Calculated properties

| Crystal | Space group | System | Method | Valence band maximum below the vacuum level [eV] | expt. |
|---|---|---|---|---|---|
| tin sulfide SnS | I4/m, #87 | (100)-oriented surface, 5.5 Å slab | WC | 4.84 | SnS (Pnma): ionisation energy 4.71 eV (single crystal, (100) face, XPS valence band edge and secondary electron cutoff) |
| CdHgSSe | P3m1 | (11-20) surface, 8.5 Å film | HSEsol | 6.31 | - |
| silver palladium fluoride Ag2PdF4 | - | film with its surfaces parallel to the (010) planes, slab thickness of about 9 Å, indexed in the ordered cell, F atoms nearest the surface replaced with Cl | BLYP | 5.55 | - |
| potassium zinc antimonide K4ZnSb2 | R-3m, #166 | (11-20)-oriented surface, 11.9 Å slab | HSE12 | 3.39 | - |
| LaAuSn intermetallic | P6_3mc, #186 | (11-20)-oriented surface, 4.8 Å slab | r2SCAN | 3.65 | - |
| rock-salt SrS | Fm-3m | (001) surface, 14.9 Å film | LDA | 4.78 | - |
| ordered La2Br2.5Cl0.5 | C2/m, #12 | (010)-oriented surface, 4.0 Å slab | r2SCAN | 2.55 | - |
| LaYGeSe | R3m, #160 | (11-20)-oriented surface, 4.2 Å slab | r²SCAN+SOC | 3.60 | - |
| AcHO2 | P2_1/m, #11 | (100)-oriented surface, 13.0 Å slab | r2SCAN | 4.62 | - |
| barium indium tantalum oxide BaInTaO5 | - | film with its surfaces parallel to the (110) planes, slab thickness of about 11 Å, indexed in the ordered cell, Ba atoms nearest the surface replaced with Ra | HISS | 6.74 | - |
| K3F2Br | Immm, #71 | (100)-oriented surface, 12.8 Å slab | rev-vdW-DF2 | 5.13 | - |
| K3OBr | P4/mbm | (100) surface, 7.3 Å film | r²SCAN+D3(BJ)-ATM | 2.00 | - |